Crystal & Symmetry & Case & Functional & Remark & Result & measured \\
\hline
Tl3Sc5O12 & R3 & temperature: 1600 & PET-MAD & - & maximum minus minimum axial CTE (300–1600 K, uMLIP MD) 1.0 ppm/K & - \\
natroxalate (sodium ethanedioate) & - & - & r2SCAN+rVV10 & - & mean atomic volume 11 Å³ per atom & volume 11.71 Å³/atom (140 K, diffraction) \\
(101) YWC$_2$ surface & Pnma, No. 62 & - & r2SCAN & - & WF 2.7 eV & - \\
Rb$_3$BAs$_2$ & Immm, No. 71 & - & r2SCAN+rVV10 & - & enthalpy of formation -0.5 eV/atom & - \\
DyIn3O6 & Pcca, #54 & (0 1 1) face & r2SCAN & - & E$_{surf}$ 1.3 J m-2 & - \\
CoBO$_3$ & R$\bar{3}$c, No. 167 & - & r2SCAN & - & mean atomic volume 8 Å³ per atom & - \\
Ni13Pd2 & P-1 & (1-10) surface & r2SCAN & - & E$_{surf}$ 2.1 J m-2 & - \\
Fe$_4$Co$_3$Ir & Im$\bar{3}$m, No. 229 & dilute Cu solute & r2SCAN & - & enthalpy of dissolution per Cu atom 0.16 eV; ΔH$_{sol}$(Cu) at saturation 0.16 eV; Cu-induced volume change per dopant atom -1.8 Å³; ΔH$_{sol}$(saturation) − ΔH$_{sol}$(elemental reference) 0.00 eV & - \\
Ba$_2$Ag$_2$GeAs & P$\bar{6}$m2, No. 187 & - & r2SCAN & - & ρ 6.19 g cm⁻³; decomposition energy (negative if stable) 42 meV/atom; cohesive energy per atom 3.45 eV/atom & - \\
(110) LiTb$_2$Ni$_2$ surface & P4/mbm, No. 127 & - & RPBE & on (110), with the saddle 0.43 eV below the gas & dissociative adsorption barrier of gas-phase N$_2$ (RPBE) 0.00 eV & - \\
Cd$_2$Ir$_2$O$_7$ & Fd$\bar{3}$m, No. 227 & - & r2SCAN & - & compression modulus 191 GPa & - \\
Ta6WFe6 & R-3m & - & r2SCAN & - & mean atomic volume 15 Å³ per atom & - \\
NiZr$_8$As$_4$Te$_8$ & R$\bar{3}$m, No. 166 & - & r2SCAN & the magnetic order is undecided & largest local moment 0.95 μB; μ$_{0M}$ 0.00 T; magnitude of the spin polarisation P at the Fermi energy 0.00 %; energy advantage of parallel spin alignment over the best alternative arrangement -2 meV per magnetic atom & - \\
olivine-type CaYGaO$_4$ & - & - & DD-r2SCANH with spin-orbit coupling & - & theoretical energy gap 6.8 eV & - \\
Ti$_{12}$Co$_{14}$Al$_{33}$ & R3m, No. 160 & - & r2SCAN & - & largest local moment 1.89 μB; μ$_{0M}$ 0.00 T; magnitude of the spin polarisation P at the Fermi energy 0.00 %; energy advantage of parallel spin alignment over the best alternative arrangement -9 meV per magnetic atom & - \\
K$_3$AlTe$_3$ & P2$_1$/c, No. 14 & - & r2SCAN+rVV10 & - & mean atomic volume 38 Å³ per atom & - \\
ReAu$_3$AlSi & P4/nmm, No. 129 & - & r2SCAN & - & theoretical energy gap 0.0 eV & - \\
(001) SrLa$_4$O$_7$ surface & C2/m, No. 12 & - & RPBE & - & RPBE adsorption energy of H 1.07 eV & - \\
CuZn$_2$AlSe$_4$ & I$\bar{4}$2m, No. 121 & - & r2SCAN+rVV10 & - & donor level depth E$_C$ − E$_D$ (hydrogenic model) 23.3 meV; hydrogenic donor radius 33.6 Å; effective static dielectric constant seen by a point charge 9.2 & - \\
Mn$_2$FeRh$_4$Sn & Pmmn, No. 59 & - & r2SCAN & - & shear elastic modulus 96 GPa; Young modulus 249 GPa & - \\
NaCa$_3$RuO$_6$ & R$\bar{3}$c, No. 167 & - & r2SCAN & - & magnetic moment 0.0 μB per atom & - \\
Ni$_2$GaSi & P$\bar{6}$m2, No. 187 & - & r2SCAN & - & theoretical energy gap 0.0 eV & - \\
NaCa$_{12}$Sn$_4$SbTe$_{18}$ & P4mm, No. 99 & - & r2SCAN & - & enthalpy of formation -1.4 eV/atom & - \\
Y$_2$GeTe$_4$ & R$\bar{3}$m, No. 166 & - & r2SCAN+rVV10 & - & enthalpy of formation -1.1 eV/atom & - \\
ordered Mg$_{0.5}$Zn$_{0.5}$GaAlTeSe$_3$ & P$\bar{3}$m1, No. 164 & - & HSE06 & - & theoretical minimum vertical gap between the valence and conduction bands 1.71 eV; theoretical band-gap energy (incl. SOC) 1.47 eV & - \\
K2NiF4-type calcium orthosilicate & - & - & PBE0 & - & theoretical minimum vertical gap between the valence and conduction bands 7.71 eV; ρ 3.87 g cm⁻³; decomposition energy (negative if stable) 180 meV/atom & Ca2SiO4 (β, P21/c): density 3.28 g/cm³ (293 K) \\
ReCo$_8$ & I4/mmm, No. 139 & - & r2SCAN & - & mean atomic volume 11 Å³ per atom & - \\
Ta$_2$Be$_{17}$ & R$\bar{3}$m, No. 166 & - & r2SCAN & - & compression modulus 148 GPa & - \\
Rb$_2$Ir$_3$O$_8$ & C2/m, No. 12 & - & r2SCAN & - & theoretical minimum vertical gap between the valence and conduction bands 0.33 eV & - \\
TaS2Cl2 & C2/m & - & G0W0 from r2SCAN (with r2SCAN's spin-orbit coupling added) & - & theoretical direct QP gap (G₀W₀+SOC) 3.06 eV; theoretical minimum direct gap minus fundamental gap from G0W0 with spin-orbit coupling 0.02 eV & - \\
Li2Ca4SiTe3 & Pmmn & (110) surface & r2SCAN & - & E$_{surf}$ 0.5 J m-2 & - \\
Th$_3$Zr$_3$CN$_5$ & Cm, No. 8 & - & r2SCAN & - & average surface energy of the equilibrium crystal shape 1.35 J m-2; equilibrium morphology flatness 1; elongation of the Wulff polyhedron 1.03; sphericity (Wulff construction) 0.81; formation energy of a 5 nm nanoparticle -1.427 eV/atom & - \\